DFT-PBEsol predicts that LiF has an average volume per atom of 8.3 A^3/atom. When it is measured, the volume is 8.17 Å³/atom (diffraction).
DFT-PBEsol gives tetragonal Ag3ClF2 (I4/mmm, no. 139) an average volume per atom of 16.5 A^3/atom.
DFT-PBE gives orthorhombic InNi2Sb (Pmn2_1, no. 31) an average volume per atom of 17.0 A^3/atom.
DFT-PBEsol gives orthorhombic Ca3GeO (Imma, no. 74) an average volume per atom of 20.5 A^3/atom. In the lab, Ca3GeO (Pm-3m) shows a volume of 21.14 Å³/atom (diffraction).
DFT-PBE gives tetragonal ordered TiCoSb0.5As0.5 (P-4m2, no. 115) an average volume per atom of 15.9 A^3/atom.
PET-OMAD-S (machine-learned potential) gives MnP-type PdSi (Pnma) an average volume per atom of 14.5 A^3/atom. In the lab, it shows a volume of 14.65 Å³/atom (diffraction).
PBE+D3(BJ) predicts that rhombohedral WNb3S4Te4 (R3m, no. 160) has an average volume per atom of 21.6 A^3/atom.
DFT-PBEsol gives MgBi2O6 (Pmn21) an average volume per atom of 13.4 A^3/atom.